With a learned potential, on a structure that the potential relaxed and DFT didn't, we obtain for FeGaGe (P4/nmm) a V$_{MLIP}$ (MLIP-relaxed geometry, not DFT-relaxed) of 14.36 Å3/atom, an energy of formation ΔE$_f$ from a machine-learned interatomic potential at the geometry optimized with that potential rather than DFT of -0.117 eV/atom and a MLIP energy above competing phases (MLIP-relaxed structure, no DFT relaxation) of 19 meV/atom.
Calculations on Li$_2$CaPb (Fm-3m) with r2SCAN meta-GGA yield an average volume per atom of 21 Å3/atom.
Experiment gives BaMoO3 (Pm-3m) a formation enthalpy of -1234 kJ/mol. Calculations on BaMoO$_3$ (P4/mmm) with r2SCAN+U yield a formation energy from the elements of -2.6 eV/atom.
With r2SCAN+rVV10, we obtain for Cu$_2$TeS$_3$ (P31m) a density ρ of 4.12 g/cc and an energy of cohesion of 3.41 eV/atom.
With r2SCAN+U, we obtain for MnRhO3 (R3) an average volume per atom of 10 Å3/atom.
Calculations on NaScTi$_2$O$_6$ (R3) with HSE06 hybrid DFT yield a calculated band-gap energy of 4.9 eV.
With r2SCAN+rVV10, we obtain for CsNaMn$_2$As$_2$ (P4mm) an average volume per atom of 26 Å3/atom.
Calculations on Li$_2$LaPd$_2$ (I4/mmm) with DFT (PBEsol) yield a density ρ of 6.40 g/cc and a DOS at E$_F$ of 0.35 per eV per atom.
Experimentally, AgCrSe2 (R3m) has a band gap of 0.5 eV (ordered layered phase, single crystal, optical conductivity from reflectivity). With r2SCAN+U+V (U and V by linear response), we obtain for silver chromium diselenide (R3m) (element: Cr) a band gap calculated with r²SCAN+U+V of 0.59 eV.
With r2SCAN+rVV10, we obtain for Rb$_3$(OH)$_3$·2H$_2$O (P1) a magnetization M of 0.0 Bohr magnetons per atom.
Experiment gives YIr2Si2 (P4/nmm) a band gap of 0 eV (a metal, no gap). With DFT (PBE), we obtain for YIr$_2$Si$_2$ (P4/nmm) a calculated band-gap energy of 0.0 eV.
Calculations on Gd2ZnGeO6 (P21/c) with r2SCAN meta-GGA yield a density ρ of 8.03 g/cc, a formation energy with respect to competing phases of 18 meV/atom and an energy of cohesion of 5.83 eV/atom.
Calculations on Pd3SeS3Cl2 (Cm) with r2SCAN meta-GGA yield a magnetization M of 0.0 Bohr magnetons per atom.
With r2SCAN meta-GGA, we obtain for SrHgO$_2$ (Pnnm) a density ρ of 7.48 g/cc and an energy of cohesion of 3.76 eV/atom.
Calculations on CrCoSi (Pnma) with r2SCAN meta-GGA yield a shear modulus μ of 125 GPa and a Young's modulus of 301 GPa.
With DFT (PBE), we obtain for NbSn$_2$ (Fddd) a formation energy from the elements of -0.1 eV/atom.
With r2SCAN+U, we obtain for BeMnF$_4$ (Pnma) (remark: the magnetic order is undecided) a site magnetic moment (max.) of 4.20 Bohr magnetons, a magnetization of 0.00 T and a FM stabilisation energy against the most favourable competing order of 0.0 meV per magnetic atom.
With DFT (PBE), we obtain for SrLa$_2$Pt$_2$ (P4/mbm) an average volume per atom of 28 Å3/atom.
With r2SCAN+D4, we obtain for As3PO2S4 (P-1) a density ρ of 2.98 g/cc and a formation energy with respect to competing phases of 84 meV/atom.
With r2SCAN meta-GGA, we obtain for Th$_2$ZrS$_6$ (P-62m) a density ρ of 6.63 g/cc, a formation energy with respect to competing phases of 70 meV/atom and an energy of cohesion of 5.98 eV/atom.
With DFT (PBE), we obtain for MgNi$_2$H$_3$ (I4/mmm) an average volume per atom of 8 Å3/atom.
With r2SCAN meta-GGA, we obtain for Eu$_2$AlGe$_2$ (P4/mbm) an average volume per atom of 23 Å3/atom.
With DFT (PBE), we obtain for Li$_2$AlCrS$_4$ (P-3m1) a site magnetic moment (max.) of 2.56 Bohr magnetons, a magnetization of 0.00 T and a FM stabilisation energy against the most favourable competing order of -38 meV per magnetic atom.
With r2SCAN meta-GGA, we obtain for MgMnP2O7 (C2) an average volume per atom of 11 Å3/atom.